Computed values

r2SCAN+U gives K$_3$FeAs$_2$O$_6$ (P$\bar{3}$m1) a θ$_{CW}$ of -16 K. r²SCAN predicts that NiCu5Al6 (Cmmm) has a Ni 3d PDOS per atom integrated over occupied states of 9.0, a centroid of the occupied Ni 3d PDOS (E$_F$ = 0) of -2.82 eV, a Cu 3d PDOS per atom integrated over occupied states of 9.7, a centroid of the occupied Cu 3d PDOS (E$_F$ = 0) of -4.67 eV, an Al 3p PDOS per atom integrated over occupied states of 2.5 and a centroid of the occupied Al 3p PDOS (E$_F$ = 0) of -4.96 eV. r²SCAN predicts that Ti3NiZn2 (P4/mmm) has a V$_{zz}$(Ni) of 0.27 ×10²¹ V/m², an electric field gradient asymmetry η at the nickel nucleus of 0.00, a Ni quadrupolar coupling constant C$_Q$ (absolute value) of 1.05 MHz, a highest NQR transition frequency for Ni of 0.523 MHz, a V$_{zz}$(Zn) of -0.59 ×10²¹ V/m² and an electric field gradient asymmetry η at the zinc nucleus of 0.00. r²SCAN predicts that Ca$_3$Ni$_4$Ga$_7$ (C2/m) has a Ni 3d PDOS per atom integrated over occupied states of 9.0, a centroid of the occupied Ni 3d PDOS (E$_F$ = 0) of -1.76 eV, a Ga 4s PDOS per atom integrated over occupied states of 1.3, a centroid of the occupied Ga 4s PDOS (E$_F$ = 0) of -6.46 eV, a Ga 4p PDOS per atom integrated over occupied states of 2.4 and a centroid of the occupied Ga 4p PDOS (E$_F$ = 0) of -3.10 eV. r²SCAN gives BaY$_2$Si$_3$O$_{10}$ (P2$_1$/m) an elastic stiffness constant C$_{44}$ of 28.6 GPa, an elastic stiffness constant C$_{55}$ of 54.8 GPa, an elastic stiffness constant C$_{66}$ of 52.1 GPa, an elastic stiffness constant C$_{15}$ of -9.7 GPa, an elastic stiffness constant C$_{25}$ of 11.6 GPa and an elastic stiffness constant C$_{35}$ of -24.5 GPa. r²SCAN gives CuIrTaO$_6$ (P4$_2$nm) a formation energy of -1.64 eV/atom. r2SCAN with spin–orbit coupling predicts that C$_{14}$H$_{20}$N$_2$O$_2$S (P2$_1$) has a valence-band spin splitting of 0.00 meV and a spin splitting of the conduction band of 0.00 meV. r²SCAN predicts that Rb$_2$U$_3$TcO$_{12}$ (R$\bar{3}$m) has a Tc quadrupolar coupling constant C$_Q$ (absolute value) of 2.75 MHz and a highest NQR transition frequency for Tc of 0.458 MHz. r2SCAN+rVV10 predicts that BaSr$_3$Ir$_2$ (C2/m) has an elastic stiffness constant C$_{46}$ of -5.0 GPa. r2SCAN+rVV10 shifted to the HSE06 gap predicts that Cs$_2$NaRhBr$_6$ (P$\bar{3}$m1) has a refractive index n (λ → ∞) of 1.92, an ion-clamped dielectric constant of 3.67, an index of refraction n for 589 nm light of 1.99, a Δn(λ → ∞) of 0.038, a birefringence at a wavelength of 589 nm of 0.052 and an Abbe's number of 15. r²SCAN predicts that LaCo3Zn2 (P6/mmm) has a reflectivity (450 nm) of 52 %, a reflectivity (550 nm) of 53 %, a reflectivity (633 nm) of 52 % and a reflectivity (650 nm) of 53 %. r²SCAN gives YRuAl$_5$ (P4/mmm) a lightness (L*) of 76, a CIELAB red-green coordinate a* of 2, a CIELAB yellow-blue coordinate b* of 3 and a chroma in the CIE L*a*b* colour space of 3. r2SCAN+rVV10 predicts that AgCu$_2$SbTe$_4$ (I$\bar{4}$2m) has a real part of the dielectric function at 633 nm of 13 and an ε$_2$ at 633 nm of 13. r2SCAN+U predicts that SrNi3Ti4O12 (Im-3) has a mean atomic volume of 10.4 Å3/atom. r2SCAN+rVV10 gives Rb$_2$LiSrCl$_5$ (Cmc2$_1$) an E above hull of 30 meV atom⁻¹, a cohesive energy per atom of 3.76 eV/atom and a density of 2.81 g/cm^3. r²SCAN gives YbPt$_2$Si$_2$ (I4/mmm) a lightness (L*) of 79, a CIELAB red-green coordinate a* of 3, a CIELAB yellow-blue coordinate b* of 15 and a chroma in the CIE L*a*b* colour space of 15. r2SCAN+rVV10 gives BiHgTeI (P3m1) an ab-plane effective electron mass of 0.22 m₀ and an electron effective mass along the c axis of 0.64 m₀. r²SCAN predicts that AuInGa (F$\bar{4}$3m) has an average QTAIM charge of Au of -1.09 e, an average QTAIM charge of In of 0.70 e and an average QTAIM charge of Ga of 0.40 e. r²SCAN gives Y(CN$_2$)F (Cmcm) an average QTAIM charge of Y of 2.29 e, an average QTAIM charge of C of 1.82 e, an average QTAIM charge of N of -1.65 e and an average QTAIM charge of F of -0.82 e. r²SCAN gives Ta$_4$CoAl (P4/mcc) an imaginary part of the interband dielectric function at 0.5 eV of 57, an imaginary part of the interband dielectric function at 0.75 eV of 42, an imaginary part of the interband dielectric function at 1 eV of 39, an imaginary part of the interband dielectric function at 1.25 eV of 36, an imaginary part of the interband dielectric function at 1.5 eV of 29 and an imaginary part of the interband dielectric function at 2 eV of 26. r2SCAN+rVV10 gives Ag2Cl8NaPt (P2/m) a magnitude of the spin contribution to the silver magnetic moment in the presence of SOC of 0.17 μ_B. r2SCAN+rVV10 gives strontium diiodide (SrI$_2$) (Pnma) a mean atomic volume of 42.3 Å3/atom. Measurements on it find a volume of 42.38 Å³/atom (diffraction). r²SCAN predicts that La$_2$RhPt$_9$ (Cmmm) has a La 5d projected DOS at the Fermi level (states/eV per La atom) of 0.21, a La 4f projected DOS at the Fermi level (states/eV per La atom) of 0.058, a Rh 4d projected DOS at the Fermi level (states/eV per Rh atom) of 1.27 and a Pt 5d projected DOS at the Fermi level (states/eV per Pt atom) of 0.60. r²SCAN gives PdRhTe$_3$ (Cmc2$_1$) a plasma frequency of 3.41 eV, a √⟨v_F²⟩ of 4.08 ×10⁵ m/s, a ρ$_{0λ}$ product of 18.8 ×10⁻¹⁶ Ω m², a smallest principal plasma frequency of 3.17 eV, a ħω_p (max) of 3.81 eV and a resistivity–mean free path product along the best axis of 15.5 ×10⁻¹⁶ Ω m². r²SCAN gives HfTiRu (Imma) a real part of the dielectric function at 633 nm of 2.2 and an ε$_2$ at 633 nm of 27. r2SCAN+rVV10 predicts that C10H9BrN4OS (P-1) has a C 2p PDOS per atom integrated over occupied states of 2.6, an occupied C 2p band centre relative to the VBM of -5.44 eV, a H 1s PDOS per atom integrated over occupied states of 0.6, an occupied H 1s band centre relative to the VBM of -6.35 eV, an O 2p PDOS per atom integrated over occupied states of 4.6 and an occupied O 2p band centre relative to the VBM of -5.03 eV. r²SCAN gives Y$_5$Al$_4$ (C2/m) a first-neighbor distance r(Al–Al) of 2.63 Å and an Y–Al nearest-neighbor distance of 3.04 Å. r²SCAN gives CaLa3Rh (Pm-3m) a Ca 3d projected DOS at the Fermi level (states/eV per Ca atom) of 0.57, a La 5d projected DOS at the Fermi level (states/eV per La atom) of 1.67, a La 4f projected DOS at the Fermi level (states/eV per La atom) of 0.16 and a Rh 4d projected DOS at the Fermi level (states/eV per Rh atom) of 0.17. r²SCAN gives Mg$_3$Ag$_3$In$_2$ (Pmmn) a reflectivity (450 nm) of 79 %, a reflectivity (550 nm) of 77 %, a reflectivity (633 nm) of 74 % and a reflectivity (650 nm) of 73 %. r²SCAN predicts that BaSrMg (Pnma) has a Sr–Mg nearest-neighbor distance of 3.65 Å and a Ba–Mg nearest-neighbor distance of 3.73 Å. r²SCAN gives Au4Ga2Bi3 (C2/m) an Au 5d projected DOS at the Fermi level (states/eV per Au atom) of 0.093, a Ga 4s projected DOS at the Fermi level (states/eV per Ga atom) of 0.11, a Ga 4p projected DOS at the Fermi level (states/eV per Ga atom) of 0.31, a Bi 6s projected DOS at the Fermi level (states/eV per Bi atom) of 0.023 and a Bi 6p projected DOS at the Fermi level (states/eV per Bi atom) of 0.64. r²SCAN gives Hf$_4$NbSn$_3$ (I4/mcm) a Hf 5d PDOS per atom integrated over occupied states of 3.1, a centroid of the occupied Hf 5d PDOS (E$_F$ = 0) of -1.86 eV, a Nb 4d PDOS per atom integrated over occupied states of 4.3, a centroid of the occupied Nb 4d PDOS (E$_F$ = 0) of -1.79 eV, a Sn 5s PDOS per atom integrated over occupied states of 1.2 and a centroid of the occupied Sn 5s PDOS (E$_F$ = 0) of -8.23 eV.